We ran EAM (force field) on the Fe-Pt-Al compound Fe₃Pt₁₂Al in No. 123 and found that its volume is 14.2 Å³/atom. We ran WC on the Cr-Pt compound CrPt in No. 51 and found that its density of states within about 0.4 eV of the Fermi level is 1.075 states/eV per atom and its largest spin moment on one atom is 2.213 μB. In the lab, CrPt (CuAu (L1_0) type, P4/mmm) shows an ordered moment of 2.24 μB (for Cr, 298 K, neutron diffraction). We ran WC on C₂HfSi in No. 186 and found that its mean electron effective mass is 0.48 m_e. When LiBaCoH6 in F-43m is calculated with r2SCAN-L, the mean electron effective mass is 0.96 m_e. We ran DFT-HSE06 on magnesium boron nitride in No. 123 (+1.5% biaxial strain parallel to (100)) and found that its volume is 10.9 Å³/atom. Measurements on unstrained Mg3BN3 (P63/mmc) find a volume of 12.46 Å³/atom (diffraction). We ran PET-OMat-S (machine-learned potential) on TiRu4Ge3 in I4/mmm and found that its lowest optical phonon at the zone centre (negative if imaginary) is 103.2 cm⁻¹. When BFN in No. 123 (initial space group Cm) is calculated with MACE-MPA-0 (machine-learned potential), the volume is 14.0 Å³/atom. We ran DFT-r2SCAN on As₄La₅Sb in No. 166 and found that its formation energy is -1.78 eV/atom. We ran DFT-PBEsol on Ge₅Se₅SnTe in No. 10 and found that its volume is 22.9 Å³/atom. When C₂H₄N₄ in No. 14 is calculated with optB88-vdW, the hole mass (harmonic mean over directions) is 4.993 m_e. We ran DFT-r2SCAN on the copper silver antimonide CuAg₆Sb₂ in No. 189 and found that its lattice constant a is 7.156 Å, its lattice constant c is 3.993 Å, its density is 8.948 g/cm³ and its mean distance to the nearest neighbour is 2.685 Å. When krypton in No. 194 (at a pressure of 4 GPa) is calculated with DFT (LDA), the mean electron effective mass is 0.33 m_e. Experimentally, Kr (solid, Fm-3m) at ambient pressure has an electron mass of 0.5 m_e (from Wannier series of methyl iodide impurity, impurity absorption spectra).